Computed values

We ran r²SCAN on Sc₂GaN₃ (space group C2/m, no. 12) (remark: doubtful: it includes the strain energy of another functional's geometry) and found that its E_form is -1.5 eV per atom. When BaMoO3 (space group C2/m) (on the lattice of BaBiO3) is calculated with GGA-PBEsol, the magnetic moment is 0.1 μB per atom. We ran GGA-PBE on Al5P3Sb2 (space group R3m) and found that its E_form is -0.4 eV per atom. We ran GFN1-xTB (tight binding) on GaAl₄As₅ (space group Cm, no. 8) and found that its θD from elastic constants is 309.8 K. We ran GGA-PBE on In₂AlGaMg₂O₈ (space group Pm, no. 6) (ε_[001] = +2%, uniaxial) and found that its cell volume per atom is 12 A^3/atom. When WMoS₂Te₂ (space group P-6m2, no. 187) is calculated with optB88-vdW, the E_form is -0.4 eV per atom. When Cs2Ge2Cl3Br3 (space group P-4m2) (at 2 GPa) is calculated with GGA-PBEsol, the calculated bandgap is 0.5 eV. We ran HSE06@PBE on silicon dioxide (space group P6₃22, no. 182) (+2.4% (0001) biaxial strain) and found that its calculated bandgap is 7.2 eV. Measurements on unstrained SiO2 (amorphous, fused silica) find a band gap of 9.0 eV (298 K). We ran DFT-LDA on Ge5Si2C (space group P3m1) (+3% uniaxial strain along [11-20], other dimensions held) and found that its strain energy is 8.332 meV/atom and its axial stress under uniaxial loading (tensile positive) is 4.747 GPa. When WMoSe₂Te₂ (space group Imm2, no. 44) (ε_[001] = +1%, uniaxial) is calculated with PBE+D3(BJ), the longest W bond length in the first coordination shell is 2.727 Å and the ⟨ε⊥⟩ is -0.171 %. When TiAl2 (space group Cmmm) (+1.8% shear strain between [010] and [100]) is calculated with MACE-MPA-0 (machine-learned potential), the strain energy is 1.512 meV/atom and the shear stress τ is 1.710 GPa. We ran GGA-PBEsol on Nb₂MoSi₆ (space group C222, no. 21) and found that its E_form is -0.6 eV per atom. When silver tetraiodobismuthate (space group Imma, no. 74) (+4.5% shear deformation between [100] and [001]) is calculated with GGA-PBE, the strain energy is 1.030 meV/atom and the shear stress τ is 0.172 GPa. We ran GGA-PBE on Cu₂GaAlSe₄ (space group I-4, no. 82) and found that its E_form is -0.5 eV per atom. When elemental bismuth (space group P6₃/mmc, no. 194) is calculated with GGA-PBE, the cell volume per atom is 32 A^3/atom. Measurements on Bi (R-3m) find a volume of 35.38 Å³/atom (diffraction). When LaYO3 (space group P3m1) is calculated with GGA-PBE (remark: doubtful: it includes the strain energy of another functional's geometry), the E_form is -3.4 eV per atom.